Crystal; Symmetry; Method; Modulus of elasticity in shear (isotropic) [GPa]; Tensile modulus (isotropic) [GPa]; Isotropic Poisson's ratio; C11 [GPa]; C12 [GPa]; C13 [GPa]; experiment
cubic RbBH₄; F4̄3m; rev-vdW-DF2; 8.58; 21.6; 0.256; 37.1; 3.6; 3.6; -
tetragonal WSi₂; -; B3LYP; 190; 439; 0.155; 427; 97.6; 84.5; shear modulus = 204 GPa, Young's modulus = 438 GPa (tetragonal), Poisson's ratio = 0.14, C11 = 442.8 GPa, C12 = 121.7 GPa, C13 = 81 GPa
gahnite (ZnAl₂O₄); -; RPBE; 96.6; 245; 0.268; 257; 136; 136; shear modulus = 95.1 GPa (gahnite, Voigt-Reuss-Hill average, Brillouin scattering), Young's modulus = 242 GPa (spinel, ceramic, fully dense), C11 = 295 GPa (spinel, single crystal, 298 K, Brillouin scattering), C12 = 163 GPa (spinel, single crystal, 298 K, Brillouin scattering)
Ca₂N; R3̄m; LAK; 15.9; 41.8; 0.313; 110; 29.5; 5.7; -
CoSb3; Im-3; PBE+D3; 62.4; 153; 0.229; 202; 40.6; 40.6; shear modulus = 61 GPa (skutterudite, 298 K, 99% dense), Young's modulus = 148 GPa (skutterudite, 298 K, 99% dense), Poisson's ratio = 0.22
TiFe; Pm-3m; DFT-LDA; 103; 268; 0.304; 442; 120; 120; C11 = 310 GPa (B2 (CsCl type), ultrasonic resonance and velocity), C12 = 86 GPa (B2 (CsCl type), ultrasonic resonance and velocity)
MgAl₂O₄ spinel; Fd3̄m; RPBE; 94.3; 239; 0.268; 243; 136; 136; shear modulus = 108 GPa, Young's modulus = 240 GPa (spinel, ceramic, sintered, about 5% porosity), Poisson's ratio = 0.26 (spinel, polycrystal, 293 K), C11 = 292.2 GPa (spinel, single crystal), C12 = 154 GPa (spinel, single crystal, 298 K, adiabatic)
antifluorite Na₂S; Fm3̄m; DFT (PBE); 18.1; 44.7; 0.235; 53.8; 15.3; 15.3; C11 = 81.4 GPa (antifluorite), C12 = 33.4 GPa (antifluorite)
beta-PdH; -; DFT (PBEsol); 46.4; 129; 0.394; 241; 185; 185; -
CaZn₂; Imma; r2SCAN+rVV10; 28.1; 71.5; 0.273; 122; 14.9; 37.9; -
calcite-type FeCO₃; -; revTPSS; 45.9; 122; 0.329; 221; 111; 79.9; "shear modulus = 51 GPa (siderite, isotropic polycrystal average), Poisson's ratio = 0.32 (siderite), C11 = 229 GPa (by Brillouin spectroscopy), C12 = 112 GPa (by Brillouin spectroscopy), C13 = 75 GPa (by Brillouin spectroscopy); FeCO3 (siderite, R-3c): Young's modulus = 125 GPa (film, 298 K, average, polycrystalline corrosion scale grown on carbon steel, Vickers micro-indentation)"
sylvanite (AgAuTe₄); -; r2SCAN+D4; 20.0; 50.3; 0.254; 62.7; 25.5; 23.2; -